Ga₃SbAs₂ in Imm2; DFT-PBE; volume per atom 26 Å³ per atom
copper magnesium arsenide (CuMg₄As₃) in P6̄m2; SevenNet-0 (machine-learned potential); volume per atom 21 Å³ per atom
Mn2GaAl2Ge in P4mm, +0.8% biaxial strain in the (001) plane; DFT-PBE; volume per atom 15 Å³ per atom
tungsten vanadium carbide (WVC) in Pna2₁; DFT-PBE; volume per atom 12 Å³ per atom
CaH₄As₂O₈ in P1̄; DFT-PBE; volume per atom 12 Å³ per atom; vs experimental value: volume = 10.99 Å³/atom (diffraction)
Ba2HfZrO6 in Fm-3m, -1% biaxial strain in the (001) plane; DFT-PBEsol; volume per atom 14 Å³ per atom
α-quartz SiO₂, +1.5% equibiaxial strain in (0001); non-SCC DFTB (tight binding); volume per atom 13 Å³ per atom; vs experimental value: unstrained SiO2 (P3221): volume = 13.03 Å³/atom (diffraction)
HfVCN in P3m1; SevenNet-l3i5 (machine-learned potential); volume per atom 11 Å³ per atom